cotunnite-type tin(II) chloride ((100) plane strained biaxially by +3%) was studied in HSE06@PBE, where its calculated E_gap equals 3.9 eV. As measured, unstrained SnCl2 (Pnma) has a band gap of 3.9 eV (300 K, diffuse reflectance). Within PET-OMat-S (machine-learned potential), zinc-blende CdS (F-43m) (-1% uniaxial strain along [001]) is found to have a strain energy of 0.205 meV atom⁻¹ and a σ_uniaxial (tensile > 0) of -0.266 GPa. Within PBE+U, NiRe3La5O16 (P-1, triclinic) is found to have a cell parameter a of 5.675 Å, a unit-cell parameter b of 5.676 Å and a lattice parameter c of 10.24 Å. Experiment gives NiRe3La5O16 (P-1) c = 10.173 Å (powder diffraction, on the paper's own axes). Ba2CuCrF8 (Fmmm) (+1.5% biaxial strain in the (100) plane) was studied in GGA-PBEsol (remark: doubtful), where its N(E) within ~0.4 eV of E_F equals 0.405 states/eV per atom and its degree of spin polarisation around E_F equals 51.10 %. Within r2SCAN+D3(BJ), Ga4TeSe3 (P-3m1, trigonal) (P-3m1 ordering, 17% unlike pairs) is found to have a directionally averaged hole effective mass (harmonic mean) of 0.308 mₑ. Within MACE-MPA-0 (machine-learned potential), MoCrN2 (P-3m1, trigonal) (P-3m1 ordering, 12% unlike pairs) is found to have a mean atomic volume of 9 Å³ per atom. Within rev-vdW-DF2, TiNbN2 (P4/mmm) (+1% uniaxial strain along [110], other dimensions held) is found to have a calculated E_gap of 0.0 eV. AlScY2O6 (P-6m2, hexagonal) was studied in PBEsol0, where its calculated E_gap equals 5.6 eV. Within GGA-PBE, CSiO4 (F-43m, cubic) (remark: without LO-TO splitting) is found to have a top zone-centre optical mode of 1285 cm-1. BAlN2 (P3m1, trigonal) was studied in GGA-PBEsol, where its mass density equals 3.324 g/cc, its ⟨d_NN⟩ equals 1.641 Å, its cell parameter a equals 2.851 Å, its lattice parameter c equals 4.669 Å and its d_min(Al–any atom) equals 1.802 Å. neodymium tantalate (P2/c, monoclinic) ((010) plane strained biaxially by -1%) was studied in GGA-PBEsol, where its magnetization M equals 0.5 μ_B/atom. Within MACE-MPA-0 (machine-learned potential), MnCoPdNi (Pmm2) (-3% biaxial strain in the (001) plane) is found to have a strain energy of 23.48 meV atom⁻¹ and a direction-averaged in-plane stress σ_ip (positive for tension) of -9.602 GPa. Within SCAN, AlB3N4 (P-4m2) is found to have a mean atomic volume of 7 Å³ per atom. Ti2NbCN2 (P-3m1) (-4.5% biaxial strain in the (0001) plane) was studied in r²SCAN (remark: doubtful: the k-mesh, or the interpolation on it, may be too coarse), where its N(E) within ~0.2 eV of E_F equals 0.359 states/eV per atom. ZrHfN2 (P4/mmm, tetragonal) ((001) plane strained biaxially by +2%) was studied in GGA-PBE, where its N(E) within ~0.2 eV of E_F equals 0.323 states/eV per atom, its Fermi velocity averaged over the Fermi surface equals 9.907 10⁵ m/s, its strain energy equals 17.58 meV atom⁻¹ and its direction-averaged in-plane stress σ_ip (positive for tension) equals 11.12 GPa. AlGaYN3 (Imm2, orthorhombic) ((001) plane strained biaxially by +2.4%) was studied in GGA-PBEsol, where its strain energy equals 16.15 meV atom⁻¹ and its direction-averaged in-plane stress σ_ip (positive for tension) equals 9.740 GPa. Within GGA-PBE, Rh2Mn4C (Fd-3m, cubic) is found to have a mean atomic volume of 12 Å³ per atom. B2 nickel monoaluminide was studied in PET-MAD-S 1.6 (machine-learned potential) (remark: without LO-TO splitting), where its top zone-centre optical mode equals 303 cm-1. An isolated sheet of SnZrHfS6 (biaxial strain ε_∥ = +2.4%) was studied in GGA-PBE, where its ⟨d_NN⟩ equals 2.587 Å, its vertical height h between the lowest and highest atoms equals 2.839 Å, its shortest center-to-vertex distance in the Hf coordination polyhedron equals 2.580 Å and its longest Hf–neighbour distance in the first coordination sphere equals 2.580 Å. ScGa2Al2N5 (R3m) was studied in MS2, where its directionally averaged hole effective mass (harmonic mean) equals 0.655 mₑ. GaNbP (P-62m, hexagonal) was studied in DFT-LDA (remark: doubtful: it includes the strain energy of another functional's geometry), where its heat of formation equals -0.4 eV per atom. Zn4BeS5 (I-4m2, tetragonal) was studied in PET-OMAD-S (machine-learned potential), where its min. optical phonon freq. at Γ (imag. as negative) equals 71.90 cm-1. Fe2PtPd (P4/mmm) (spins alternating (100) planes) was studied in GGA-PBE (remark: doubtful: it includes the strain energy of another functional's geometry), where its energy relative to the ferromagnetically initialized state equals 298.2 meV per Fe atom. Within GGA-PBE, Ti3N2O3 (Cmc2_1, orthorhombic) ((001) plane strained biaxially by +2.4%) is found to have a directionally averaged hole effective mass (harmonic mean) of 1.477 mₑ, a strain energy of 14.83 meV atom⁻¹ and a direction-averaged in-plane stress σ_ip (positive for tension) of 8.255 GPa. Within PBE+D3, In2GaAs3 (Imm2) (+2% biaxial strain in the (001) plane) is found to have a strain energy of 4.975 meV atom⁻¹ and a direction-averaged in-plane stress σ_ip (positive for tension) of 1.447 GPa. berthierite (FeSb2S4) (8 GPa) was studied in HSEsol, where its calculated minimum direct band gap equals 1.655 eV. Within GGA-PBEsol, Ag2CuSn (Pmn21) (+1.6% biaxial strain in the (100) plane) is found to have a N(E) within ~0.2 eV of E_F of 0.279 states/eV per atom, a strain energy of 2.820 meV atom⁻¹ and a direction-averaged in-plane stress σ_ip (positive for tension) of 1.759 GPa. Within SCAN, FeBNP (P-6m2) (remark: not the ground state) is found to have a N(E) within ~0.2 eV of E_F of 0.447 states/eV per atom, a Fermi velocity averaged over the Fermi surface of 3.974 10⁵ m/s, a degree of spin polarisation around E_F of -49.79 % and a largest local magnetic moment (spin contribution) of 3.102 μ_B. Au3AsSe4 (I-42m, tetragonal) was studied in vdW-DF-C09, where its N(E) within ~0.2 eV of E_F equals 0.512 states/eV per atom. MgZnGe2O6 (R3) (+2.4% uniaxial strain along [11-20]) was studied in GGA-PBEsol (remark: doubtful), where its directionally averaged hole effective mass (harmonic mean) equals 2.162 mₑ. Within GGA-PBEsol, In3AuSn (Cm) (+2.4% biaxial strain in the (001) plane) is found to have a cell parameter a of 22.64 Å, a unit-cell parameter b of 3.581 Å, a lattice parameter c of 3.104 Å, a mass density of 8.895 g/cc, a ⟨d_NN⟩ of 3.014 Å and a shortest center-to-vertex distance in the Sn coordination polyhedron of 3.104 Å. NbFeSe4 (Cm, monoclinic) was studied in DFT-LDA, where its density of states at the Fermi energy equals 0.367 states/eV per atom.